DFT results

When Ca2 Se4 Si1 (Cmmm) is calculated with GW (G0W0 from r²SCAN), the calculated minimum direct band gap is 1.317 eV and the median of the optical transition energies is 6.707 eV.

We ran MACE-MPA-0 (machine-learned potential) on tin silicide (SnSi₅) (Fmm2) and found that its lowest q = 0 optical phonon frequency ν_opt (minus sign if imaginary) is 39.26 cm⁻¹.

When γ-zirconium monohydride (P4₂/mmc) is calculated with LDA (remark: without LO-TO splitting), the top zone-centre optical mode is 1374 cm⁻¹.

When magnesium iron sulfide (Mg₅FeS₆) (C2/m) is calculated with r2SCAN (remark: doubtful), the calculated E_gap is 0.82 eV.

When intermetallic Mn₂InGa (P4/mmm) is calculated with SevenNet-l3i5 (machine-learned potential), the modulus of rigidity (Hill average) is 30.65 GPa, the isotropic Young's modulus in the Voigt–Reuss–Hill (VRH) scheme is 79.70 GPa, the C11 is 116.1 GPa, the C12 is 42.74 GPa, the C13 is 48.37 GPa and the C33 is 90.18 GPa.

When TlYbSe2 (P63/mmc) is calculated with r2SCAN, the cell volume per atom is 28.1 Å³ per atom.

When C₃₂H₂₂Br₂O₂ (P-1) (pressure: 2 GPa) is calculated with r²SCAN+D3(BJ), the cell volume per atom is 9.0 Å³ per atom. When C32H22Br2O2 (P-1) at ambient pressure is measured, the volume is 10.48 Å³/atom (153 K, diffraction).

We ran HSE06 on K2AuCuSe2 (C2/m) (+1.5% biaxial strain in the (010) plane, other dimensions held) and found that its calculated minimum direct band gap is 2.456 eV, its strain energy per atom is 3.027 meV/atom and its half-trace of the in-plane stress tensor (compression negative) is 0.812 GPa.